When rhombohedral La2Ni7 is calculated with r2SCAN, the electronic DOS in a window of about ±0.4 eV centered on the Fermi energy is 0.800 states/eV per atom, the spin polarisation near the Fermi level is -31.85 % and the largest atomic spin magnetic moment is 0.449 Bohr magnetons. When La2Ni7 (hexagonal Ce2Ni7 type, P63/mmc) is measured, the ordered moment is 0.08 μB (powder, for Ni, magnetization curves).
We ran HSE12s on neutral La on the Cu site in La-Cu compound La3Cu (space group Imm2) (36-atom supercell) and found that its electronic DOS in a window of about ±0.4 eV centered on the Fermi energy is 0.934 states/eV per atom.
When a B substitutional on C (next to 3 Si and 1 W) in WSi5C6 (space group P2) (substituted fraction x = 1/12) is calculated with GFN1-xTB (tight binding), the electronic DOS in a window of about ±0.4 eV centered on the Fermi energy is 0.404 states/eV per atom.
We ran HSE06 on a neutral vacancy on the C sublattice in Si5C (space group Cmc2_1) (60-atom supercell) (remark: doubtful: the average over energy may be far from the value at the Fermi level itself, and can even change the other way) and found that its electronic DOS in a window of about ±0.4 eV centered on the Fermi energy is 0.028 states/eV per atom.
When a neutral vacancy on the Rh sublattice (5-fold site) in Ca-Rh-Pt-Sn compound Ca2Rh3PtSn4 (space group P-4m2) (30-atom supercell) is calculated with HSE06, the electronic DOS in a window of about ±0.4 eV centered on the Fermi energy is 0.424 states/eV per atom.
When the Nb-W-Mo compound NbW3Mo2 (space group P4/mmm) is calculated with r2SCAN, the electronic DOS in a window of about ±0.4 eV centered on the Fermi energy is 0.451 states/eV per atom.
When neutral Rh on the Pt site in Rh-Pt compound Rh3Pt (space group P6_3/mmc) (24-atom supercell) is calculated with r2SCAN+SOC, the electronic DOS in a window of about ±0.4 eV centered on the Fermi energy is 1.708 states/eV per atom.
We ran PBEsol on the magnesium scandium manganese sulfide Mg2Sc3MnS8 (space group R-3m) and found that its electronic DOS in a window of about ±0.4 eV centered on the Fermi energy is 0.158 states/eV per atom, its spin polarisation near the Fermi level is 79.43 % and its largest atomic spin magnetic moment is 3.611 Bohr magnetons.
When GeSi7C7Sn (space group Cm) is calculated with SG4, the electronic DOS in a window of about ±0.4 eV centered on the Fermi energy is 0.077 states/eV per atom.
We ran vdW-DF-cx on neutral Ba on the Cu site in barium copper silicide Ba3Cu3Si2 (space group R-3m) (32-atom supercell) and found that its electronic DOS in a window of about ±0.4 eV centered on the Fermi energy is 0.501 states/eV per atom.
We ran r2SCAN on neutral Si on the Cu site (site 1 of 3) in strontium nickel copper silicide Sr2NiCu3Si2 (space group P3m1) (32-atom supercell) and found that its electronic DOS in a window of about ±0.4 eV centered on the Fermi energy is 0.384 states/eV per atom.
When the titanium gold carbide Ti3AuC (space group Pm-3m) is calculated with HSE06, the electronic DOS in a window of about ±0.4 eV centered on the Fermi energy is 0.316 states/eV per atom.
We ran HISS on an As substitutional on Ta in L12 TaCo3 (space group Pm-3m) (substituted fraction x = 1/8) and found that its electronic DOS in a window of about ±0.4 eV centered on the Fermi energy is 0.341 states/eV per atom.
We ran SCAN+rVV10 on YAuSi (space group Cmc21) and found that its electronic DOS in a window of about ±0.4 eV centered on the Fermi energy is 0.407 states/eV per atom.
We ran PBEsol on ordered Ti2Sn0.5Si0.5N (space group P-6m2) and found that its electronic DOS in a window of about ±0.4 eV centered on the Fermi energy is 0.563 states/eV per atom.
We ran rMS-RPBEl on a neutral Ga vacancy in ZrRuCoGa (space group F-43m) (32-atom cell) and found that its electronic DOS in a window of about ±0.4 eV centered on the Fermi energy is 0.458 states/eV per atom.
When a neutral vacancy on the Au sublattice in titanium gold nitride Ti3AuN2 (space group P6_3/mmc) (48-atom supercell) is calculated with PBEsol, the electronic DOS in a window of about ±0.4 eV centered on the Fermi energy is 0.593 states/eV per atom.
When a Hf substitutional on Ti in Ti-Ni-Cu compound TiNi4Cu (space group F-43m) (substituted fraction x = 1/4) is calculated with HSE06, the electronic DOS in a window of about ±0.4 eV centered on the Fermi energy is 0.424 states/eV per atom.
We ran optB88-vdW on a neutral vacancy on the Sr sublattice in strontium iron aluminum oxide Sr2FeAlO6 (space group P4/mmm) (40-atom supercell) and found that its electronic DOS in a window of about ±0.4 eV centered on the Fermi energy is 0.454 states/eV per atom, its spin polarisation near the Fermi level is -15.65 % and its largest atomic spin magnetic moment is 2.382 Bohr magnetons.
We ran LDA on the scandium zirconium tin nitride Sc3ZrSn2N2 (space group P3m1) and found that its electronic DOS in a window of about ±0.4 eV centered on the Fermi energy is 0.392 states/eV per atom.
When a neutral vacancy on the Ti sublattice (site 1 of 2) in Ti-Cr-Pt compound Ti3CrPt12 (space group P4/mmm) (32-atom supercell) is calculated with r2SCAN, the electronic DOS in a window of about ±0.4 eV centered on the Fermi energy is 0.703 states/eV per atom, the spin polarisation near the Fermi level is 23.00 %, the total spin magnetic moment of the cell is 6.627 Bohr magnetons and the largest atomic spin magnetic moment is 3.482 Bohr magnetons.
We ran HSE06 on Sr2Sc2Bi2S (space group I4/mmm) and found that its electronic DOS in a window of about ±0.4 eV centered on the Fermi energy is 0.832 states/eV per atom.
We ran r2SCAN+D3(BJ) on a Se substitutional on O (3-fold site) in calcium copper oxide CaCuO2 (space group Cmcm) (substituted fraction x = 1/16) and found that its electronic DOS in a window of about ±0.4 eV centered on the Fermi energy is 0.204 states/eV per atom.
When the Sc-Pt-Zn compound ScPt2Zn (space group I-4m2) is calculated with r2SCAN, the electronic DOS in a window of about ±0.4 eV centered on the Fermi energy is 0.322 states/eV per atom.
We ran HSE06 on a neutral Ni-on-W antisite in WMoRuNi (space group Pmmm) (32-atom cell) and found that its electronic DOS in a window of about ±0.4 eV centered on the Fermi energy is 0.487 states/eV per atom.
We ran r2SCAN on a neutral Ni vacancy (site 2 of 2) in MnNi6Zn (space group P-6m2) (24-atom cell) and found that its electronic DOS in a window of about ±0.4 eV centered on the Fermi energy is 0.773 states/eV per atom, its spin polarisation near the Fermi level is -48.89 %, its total spin magnetic moment of the cell is 20.63 Bohr magnetons and its largest atomic spin magnetic moment is 3.732 Bohr magnetons.
When an As substitutional on Ge in barium rhodium germanide BaRh3Ge2 (space group P6/mmm) (substituted fraction x = 1/12) is calculated with rev-vdW-DF2, the electronic DOS in a window of about ±0.4 eV centered on the Fermi energy is 0.364 states/eV per atom.
We ran r2SCAN on neutral Sn on the In site in Ag-In-Sn compound Ag8In2Sn (space group P-1) (33-atom supercell) and found that its electronic DOS in a window of about ±0.4 eV centered on the Fermi energy is 0.275 states/eV per atom.
When Ni2Cu2AlIn2 (space group Amm2) is calculated with r2SCAN+rVV10, the electronic DOS in a window of about ±0.4 eV centered on the Fermi energy is 0.371 states/eV per atom.
When the titanium cobalt germanide Ti4Co7Ge6 (space group Im-3m) is calculated with N12, the electronic DOS in a window of about ±0.4 eV centered on the Fermi energy is 0.821 states/eV per atom.
We ran PBEsol on a neutral Si vacancy (site 3 of 3) in Si4GeSn3 (space group Pmm2) (32-atom cell) and found that its electronic DOS in a window of about ±0.4 eV centered on the Fermi energy is 0.268 states/eV per atom.
When a Si substitutional on Sb in V6GeSb (space group Pm-3) (substituted fraction x = 1/4) is calculated with PBEsol, the electronic DOS in a window of about ±0.4 eV centered on the Fermi energy is 1.173 states/eV per atom.